At the optB88-vdW level, B2 AlRu [Pm-3m] shows a cell volume per atom of 14 A^3/atom. Experiment gives it a volume of 13.39 Å³/atom (diffraction). According to DFT (PBEsol), ZrHfGe2O8 [I-4] (uniaxial [001] strain of -4.5%) has a cell volume per atom of 10 A^3/atom. At the rVV10 level, Pb4S2TeSe [Pm] shows a cell volume per atom of 31 A^3/atom. According to MACE-MPA-0 (machine-learned potential), BaLiP [P-62m] (+2.4% biaxial strain parallel to (0001)) has a cell volume per atom of 26 A^3/atom. According to PET-OMAD-S (machine-learned potential), Zn2CaPSb [Pmmm] has a cell volume per atom of 22 A^3/atom. At the DFT (PBEsol) level, CuNi3 [Cmmm] shows a cell volume per atom of 11 A^3/atom. According to DFT-LDA, HfBaN2 [R3m] has a cell volume per atom of 19 A^3/atom. At the RPBE level, Al3PAs2 [I-4m2] shows a cell volume per atom of 23 A^3/atom. According to SevenNet-l3i5 (machine-learned potential), cubic perovskite PbBaO3 has a cell volume per atom of 17 A^3/atom. Experiment gives PbBaO3 (C2/m) a volume of 15.47 Å³/atom (diffraction). At the MACE-MPA-0 (machine-learned potential) level, HfMn [P-6m2] (remark: doubtful: it relaxed to a cell whose proportions differ from the given one's by over 8%) shows a cell volume per atom of 17 A^3/atom. According to Tersoff (force field), Ge5Si9 [R3m] (+3% biaxial strain parallel to (10-10)) has a cell volume per atom of 22 A^3/atom. According to DFT (PBE), InAg2 [Cm] (+1.2% biaxial strain parallel to (001)) has a cell volume per atom of 20 A^3/atom. According to DFT-LDA, HgCd5S2Se4 [P3m1] (+0.8% biaxial strain parallel to (0001)) has a cell volume per atom of 27 A^3/atom. According to r2SCAN meta-GGA, Li2SiO3 [Cmc2_1] has a cell volume per atom of 10 A^3/atom. In the lab, it shows a volume of 9.83 Å³/atom (298 K, diffraction). According to DFT (PBEsol), Co3Ge2 [P-6m2] (-1.5% uniaxial strain along [0001]) has a cell volume per atom of 12 A^3/atom. At the MACE-MPA-0+D3(BJ) (machine-learned potential) level, HfSSe [P3m1] (-1.2% biaxial strain parallel to (0001)) shows a cell volume per atom of 22 A^3/atom. According to MEAM (force field), Ni6FeMn [P4/mmm] (uniaxial [001] strain of +2.4%) has a cell volume per atom of 11 A^3/atom. According to MACE-MPA-0 (machine-learned potential), ZnVO2S [P4/mmm] has a cell volume per atom of 15 A^3/atom. According to rVV10, beta-RuNb has a cell volume per atom of 16 A^3/atom. Measurements on it find a volume of 16.14 Å³/atom (diffraction). At the GFN1-xTB (tight binding) level, Al4PAs3 [I-42m] shows a cell volume per atom of 22 A^3/atom. At the PET-OMat-S (machine-learned potential) level, FeBiO3 [R3m] shows a cell volume per atom of 14 A^3/atom. When FeBiO3 (R3c) is measured, the volume is 12.40 Å³/atom (10 K, diffraction). According to PET-OMat-S (machine-learned potential), Co6WNb [P-6m2] has a cell volume per atom of 12 A^3/atom. At the rigid-ion Morse (force field) level, MgZn3O4 [Cm] (+2% uniaxial strain along [001]) shows a cell volume per atom of 12 A^3/atom. According to rSCAN, cubic SrHfO3 [Pm-3m] has a cell volume per atom of 14 A^3/atom.